Pb$_2$TiBeSr [P4/nmm] by MS2 (remark: doubtful) -> N(E) within ~0.2 eV of E$_F$ 0.464 states/eV per atom, maximum spin magnetic moment on a single atom 1.295 Bohr magnetons
Ba2BiTaO6 [P4/mmm] by GGA-PBEsol -> volume per atom 15.7 Å3/atom
cubic CdKF$_3$ by optB88-vdW -> computed bandgap energy 3.08 eV
TlKCl$_2$ [P$\bar{3}$m1] by GGA-PBEsol -> arithmetic mean of the Voigt and Reuss shear moduli 8.10 GPa, Hill-averaged Young's modulus 21.47 GPa, elastic constant C$_{11}$ 26.05 GPa, elastic constant C$_{12}$ 16.20 GPa, elastic constant C$_{13}$ 15.97 GPa
Al$_4$Ga$_4$Fe$_4$Eu [I4/mmm] by PBE+U -> volume per atom 15.1 Å3/atom
In$_3$Lu [Pm$\bar{3}$m], (001)-plane biaxial strain: -3.6% by LDA -> N(E) within ~0.2 eV of E$_F$ 0.437 states/eV per atom
Cd$_6$S$_3$SeTe$_2$ [P3m1], (0001)-plane biaxial strain: +4.5% by Stillinger-Weber (force field) -> volume per atom 29.9 Å3/atom
HfSnS4 [Cmmm] by LDA (remark: doubtful) -> N(E) within ~0.2 eV of E$_F$ 0.118 states/eV per atom
C11b NbSi$_2$ by r²SCAN -> E$_{form}$ -0.42 eV per atom; vs experiment: NbSi2 (P6222): formation enthalpy -138 kJ/mol, or -0.477 eV/atom (298 K)
GaIn$_2$AsSb$_2$ [Imm2], (010)-plane biaxial strain: +2.4% by PET-OMat-S (machine-learned potential) -> energy difference ΔE with respect to the unstrained lattice 9.356 meV atom⁻¹, ⟨σ$_∥$⟩ (tension positive) 1.914 GPa
CaF2 [Fm-3m], -1% biaxial strain in the (001) plane by SevenNet-0+D3(BJ) (machine-learned potential) -> volume per atom 13.5 Å3/atom; vs experiment: unstrained CaF2 (Fm-3m): volume 13.59 Å³/atom (diffraction)
PtNi [P4/nmm], on the lattice of RuNi by GGA-PBE -> unscreened plasma frequency along c 5.858 eV, product of resistivity and electron mean free path, averaged over directions 5.661 10⁻¹⁶ Ω m², bulk resistivity × MFP, basal plane 5.319 10⁻¹⁶ Ω m², product of resistivity and electron mean free path along the c direction 6.493 10⁻¹⁶ Ω m²